Simulation summary

Task: estimate the PBEsol result for tetragonal Co2HfSi2 (I4/mmm, no. 139) (+1.5% biaxial strain in the (100) plane).
Answer: λep 0.222 and electronic mean free path at T = 300 K 10.03 nm

Q: What does r²SCAN+D3(BJ)-ATM give for CaNb2O6 (C2/m) (-1% biaxial strain in the (001) plane)?
A: The mean high-frequency relative permittivity is 3.966 and the zero-frequency electronic refractive index (directional average) is 1.991.
Measurements on unstrained CaNb2O6 (Pbcn) find a refractive index of 2.1 (along b, immersion in S-Se melts).

Task: estimate the HISS result for Ag2HgSiSe4 (I-42m).
Answer: atomic volume 25.7 Å³/atom

Task: estimate the PBEsol+D3(BJ) result for hexagonal NaSnAs (P63mc, no. 186).
Answer: bulk modulus B 34 GPa

Q: What does r2SCAN give for TaTiCN (Imm2)?
A: The ρ_calc is 9.895 g/cc, the mean distance to the closest neighbouring atom is 2.191 Å, the lattice parameter a is 2.843 Å, the b is 2.898 Å, the c-axis lattice parameter is 10.38 Å and the average nearest-neighbor distance at the 6-coordinate Ti site is 2.217 Å.

Q: What does PBEsol give for InAl2N3 (I-4m2) (at 5 GPa)?
A: The atomic volume is 11.7 Å³/atom.

Task: estimate the HSE06 result for low-pressure Mg3BN3 (+1.5% biaxial strain in the (0001) plane).
Answer: lattice parameter a 3.586 Å, c-axis lattice parameter 15.90 Å, ρ_calc 2.357 g/cc, mean distance to the closest neighbouring atom 1.737 Å, minimum distance from N to its nearest neighbors 1.338 Å and largest N–ligand distance in the first coordination shell 2.071 Å
As measured, Mg3BN3 (hexagonal, Mg3BN3(I), low-pressure phase, P63/mmc) has a density of 2.39 g/cm³. As measured, unstrained Mg3BN3 (P63/mmc) has a = 3.545, c = 16.035 Å (diffraction).

Q: What does HSE06 give for orthorhombic Co2MnNiB2 (Fmm2, no. 42) (+0.75% shear strain between [001] and [100])?
A: The magnetic moment is 1.16 μB per atom.

Task: estimate the r2SCAN result for monoclinic Li2Ba2ZrS5 (C2/m, no. 12) (-0.5% biaxial strain in the (001) plane).
Answer: atomic volume 23.4 Å³/atom

Task: estimate the RS-DDH result for Tl2SiCl6 (Fm-3m).
Answer: computed lowest direct bandgap 5.600 eV

Task: estimate the PBEsol result for D022 NbAl3 (I4/mmm) (-1.6% biaxial strain in the (110) plane).
Answer: lowest q = 0 optical phonon frequency ν_opt (minus sign if imaginary) 182.6 cm^-1

Q: What does MGGAC give for tetragonal Er2BiS2 (I4/mmm, no. 139)?
A: The density of electronic states g(E) within roughly 0.2 eV on either side of the Fermi level is 2.177 states/eV per atom, the spin polarization P close to the Fermi level is -91.37 % and the maximum atom-resolved spin moment is 2.732 μB.

Q: What does MACE-MPA-0 (machine-learned potential) give for monoclinic Ca6Se3TeS2 (C2/m, no. 12)?
A: The enthalpy of formation is -1.99 eV/atom.

Q: What does HSE06 give for GeSnSSe (R-3m)?
A: The enthalpy of formation is -0.24 eV/atom.

Q: What does PBEsol give for cubic Mn2CoSn (F-43m, no. 216) (-1.2% uniaxial strain along [111]) (remark: doubtful; without LO-TO splitting)?
A: The highest phonon wavenumber at q = 0 (without LO–TO splitting) is 254 cm^-1.

Q: What does MACE-MPA-0 (machine-learned potential) give for W2Re (Cmmm)?
A: The Hill-averaged shear modulus GH is 129.3 GPa, the E_Hill is 345.7 GPa, the isotropic Poisson ratio (VRH) is 0.336, the longitudinal wave speed cL in a polycrystal is 5.169 km s⁻¹, the isotropic aggregate VS is 2.566 km s⁻¹ and the θD from the mean sound velocity is 343.1 K.

Task: estimate the PBEsol result for rock-salt CaTe (Fm-3m, no. 225).
Answer: lattice parameter a 6.300 Å, ρ_calc 4.455 g/cc, mean distance to the closest neighbouring atom 3.150 Å, minimum distance from Te to its nearest neighbors 3.150 Å and largest Te–ligand distance in the first coordination shell 3.150 Å
Measurements on it find a = 6.358 Å (cubic) and a density of 4.33 g/cm³ (B1).

Task: estimate the mBEEF result for rhombohedral Bi (R-3m) (-0.8% biaxial strain in the (11-20) plane).
Answer: atomic volume 34.4 Å³/atom
As measured, unstrained Bi (R-3m) has a volume of 35.38 Å³/atom (diffraction).

Q: What does LAK give for trigonal BaIrPdO6 (P312, no. 149) (-0.8% biaxial strain in the (0001) plane)?
A: The maximum atom-resolved spin moment is 1.592 μB.

Q: What does HSE06 give for rhombohedral In5B2NSb6 (R3m, no. 160)?
A: The computed band gap Eg is 0.00 eV.

Q: What does PBEsol give for Ti2Pd2NiCuZn2 (P-4m2)?
A: The C33 is 182.9 GPa, the C44 is 80.86 GPa, the isotropic Poisson ratio (VRH) is 0.391, the longitudinal wave speed cL in a polycrystal is 5.056 km s⁻¹, the isotropic aggregate VS is 2.143 km s⁻¹ and the θD from the mean sound velocity is 302.3 K.

Task: estimate the SevenNet-l3i5 (machine-learned potential) result for trigonal ZnSnSeO6 (P312, no. 149).
Answer: Hill-averaged shear modulus GH 36.69 GPa, E_Hill 100.0 GPa, C11 247.2 GPa, C12 138.3 GPa, C13 59.63 GPa and C33 153.2 GPa

Q: What does PBEsol give for Pb2SeTe (Pmc21)?
A: The ρ_calc is 6.834 g/cc, the mean distance to the closest neighbouring atom is 2.977 Å, the lattice parameter a is 4.788 Å, the b is 9.909 Å, the c-axis lattice parameter is 6.360 Å and the average nearest-neighbor distance at the 4-coordinate Pb site is 3.058 Å.

Q: What does LAK give for trigonal MgHg5Se4Te2 (P3m1, no. 156) (+1% biaxial strain in the (0001) plane)?
A: The computed band gap Eg is 0.00 eV.

Q: What does PET-OMat-S+D3(BJ) (machine-learned potential) give for rhombohedral MgS (R3m, no. 160)?
A: The atomic volume is 22.2 Å³/atom.
In experiments on MgS (Fm-3m), the volume is 17.61 Å³/atom (diffraction).

Q: What does r2SCAN give for CsRbP2F8 (C2)?
A: The Hill-averaged shear modulus GH is 4.68 GPa, the E_Hill is 12.71 GPa, the isotropic Poisson ratio (VRH) is 0.359, the longitudinal wave speed cL in a polycrystal is 2.632 km s⁻¹ and the isotropic aggregate VS is 1.235 km s⁻¹.

Q: What does r2SCAN give for YCuGa5 (P4/mmm)?
A: The computed band gap Eg is 0.00 eV.

Q: What does PET-OMat-S (machine-learned potential) give for rhombohedral Co3RuGeSi3 (R3, no. 146)?
A: The bulk modulus B is 196 GPa.

Q: What does PBEsol give for CaRuPdIn (F-43m) (remark: without LO-TO splitting)?
A: The highest phonon wavenumber at q = 0 (without LO–TO splitting) is 227 cm^-1.

Q: What does r²SCAN0 give for MgIn2O4 (Cmcm)?
A: The computed band gap Eg is 4.30 eV.

Task: estimate the vdW-DF3-opt1 result for hexagonal ZnTe (P63mc, no. 186) (+3.6% shear strain between [1-100] and [11-20]).
Answer: computed lowest direct bandgap 1.098 eV
In the lab, ZnTe (P63mc) shows a band gap of 2.3 eV (nanostructure, micro-photoluminescence of single nanowires at room temperature).

Task: estimate the r²SCAN+rVV10 result for hexagonal GeSb4Te7 (P-3m1) (+1.5% uniaxial strain along [11-20]).
Answer: atomic volume 31.8 Å³/atom